TaNbCo4 (F-43m), neutral Ta vacancy, 24-atom cell by DFT (PBEsol) => DOS within ~0.4 eV of EF 1.399 states/eV per atom
zinc-blende Si0.5Ge0.5 by DFT (PBE) => lattice parameter a 5.613 Å, D_calc 3.784 g/cm3, ⟨dNN⟩ 2.430 Å, mean separation ⟨d⟩ between germanium and its 4 closest neighbors 2.430 Å
SnSSe (Cm, monoclinic) by r2SCAN+D3(BJ) => average interlayer spacing 6.123 Å
ordered SnS1.25Se0.75 (Pm, monoclinic), neutral Se on the Sn site (SeSn) (site 3 of 4), 24-site supercell by HSE06@PBE => calculated largest Eg near the Fermi energy 1.291 eV, calculated gap between the highest occupied and lowest unoccupied levels 1.291 eV [expt.: undoped SnS1.25Se0.75 (alloy, P-3m1): optical gap 1.71 eV (300 K, piezoreflectance)]